Simulation summary

r2SCAN run on MnP-type platinum silicide finished: volume per atom = 15.1 A^3/atom [observed: volume = 14.79 Å³/atom (diffraction)]
r2SCAN run on silver tetrabromomercurate (I-42m) finished: volume per atom = 32.1 A^3/atom